First-principles data

## CdHfO3 (space group R-3), +1.6% biaxial strain in the (10-10) plane
DFT-PBEsol results
remark: without LO-TO splitting
ω<sub>max</sub>(Γ): 631 1/cm

## Ti<sub>3</sub>Si<sub>4</sub>C<sub>7</sub> (space group R3m)
PET-OMat-S (machine-learned potential) results
formation energy: -0.13 eV per atom

## Pd<sub>3</sub>ScMg<sub>2</sub> (space group P4/mmm), -1.5% [110] uniaxial strain
DFT-r2SCAN results
remark: doubtful
elastic strain energy: 1.764 meV per atom

## Cr<sub>2</sub>Ta (space group Fd-3m), (111) biaxial strain, ε = +0.75%
r²SCAN+SOC results
V/N: 13.7 Å³/atom
measured: unstrained Cr2Ta (P63/mmc): volume 14.11 Å³/atom (diffraction)

## GaAu<sub>2</sub>AlBa (space group I-4m2)
DFT-r2SCAN results
V/N: 23.3 Å³/atom

## zinc orthovanadate (space group P-1)
DFT (LDA) results
calculated band gap: 2.33 eV
measured: Zn3V2O8 (Cmce): band gap 2.96 eV (powder, UV-vis absorption edge with integrating sphere)

## Mg<sub>2</sub>Ag<sub>2</sub>Sr<sub>3</sub>P<sub>4</sub> (space group P-3m1), (10-10) biaxial strain, ε = +1%
PET-OMAD-S (machine-learned potential) results
remark: without LO-TO splitting
ω<sub>max</sub>(Γ): 318 1/cm

## LaCd3Al2 (space group P6/mmm)
DFT-r2SCAN results
V/N: 22.6 Å³/atom

## Pb<sub>3</sub>HfO<sub>8</sub> (space group Immm)
PBEsol0 results
remark: doubtful: the cell and its end members may not have kept one structure
E<sub>mix</sub> (ref. PbO<sub>2</sub> and HfO<sub>2</sub>, both P42/mnm): 17.45 meV per atom

## ordered Mg<sub>0.75</sub>Cd<sub>0.25</sub>O (space group P-6m2)
revTPSS results
formation energy: -2.19 eV per atom

## cubic MoBaO<sub>3</sub>, (001) biaxial strain, ε = +1.2%
LDA (VWN) results
DOS within ~0.2 eV of E<sub>F</sub>: 0.389 states/eV per atom

## Cr<sub>3</sub>MnW<sub>2</sub> (space group Amm2)
DFT-PBEsol results
Debye temperature from elastic constants: 443.2 K

## ZnPtSr<sub>2</sub> (space group R3m)
DFT-PBEsol results
remark: without LO-TO splitting
ω<sub>max</sub>(Γ): 194 1/cm

## GaSbNAs (space group Pmn2<sub>1</sub>)
r²SCAN+rVV10 results
remark: doubtful: the gap is so narrow that the bands may be crossed or inverted
calculated band gap: 0.14 eV

## RuLi<sub>3</sub> (space group P6<sub>3</sub>/mmc)
DFT-PBEsol results
magnetization M: 0.15 Bohr magnetons per atom

## Sn2TaSe4Te2 (space group C2/m), -1% biaxial strain in the (001) plane
DFT (LDA) results
V/N: 25.3 Å³/atom

## NiPtCoMn (space group Pmmm), (001) biaxial strain, ε = -0.75%
DFT-r2SCAN results
a-axis lattice constant: 3.686 Å
b: 3.714 Å
c: 3.737 Å
density: 11.93 g/cm³
average nearest-neighbor distance ⟨d<sub>NN</sub>⟩: 2.616 Å
shortest Co–neighbor distance in the first coordination shell: 2.616 Å

## ordered Cd<sub>0.6</sub>Zn<sub>0.4</sub>S<sub>0.8</sub>Te<sub>0.2</sub> (space group R3m)
DFT-PBEsol results
remark: doubtful: the gap is so narrow that the bands may be inverted
electron effective mass: 0.10 mₑ

## WSTe (space group R3m), +1% biaxial strain in the (0001) plane
HSE06+D3(BJ) results
calculated band gap: 0.73 eV

## V<sub>4</sub>ScZr<sub>3</sub>Ge<sub>4</sub> (space group I4mm)
DFT-r2SCAN results
DOS within ~0.4 eV of E<sub>F</sub>: 0.606 states/eV per atom

## Al<sub>5</sub>Ru (space group P-62m)
DFT-HSE06 results
wavenumber of the lowest-lying optical phonon at the Brillouin zone centre (negative if imaginary): 127.7 1/cm

## copper(I) iodide (space group F-43m), constrained to the CuAt lattice
PBEsol+SOC results
calculated minimum direct energy gap: 0.716 eV
measured: unstrained CuI (sphalerite, F-43m): band gap 2.95 eV (298 K, direct)

## TaCuO<sub>3</sub> (space group R-3c)
DFT-r2SCAN results
electron effective mass: 0.60 mₑ

## ordered YNi<sub>2</sub>GeSb<sub>0.5</sub>As<sub>0.5</sub> (space group Amm2)
DFT-PBEsol results
K<sub>0</sub>: 125 GPa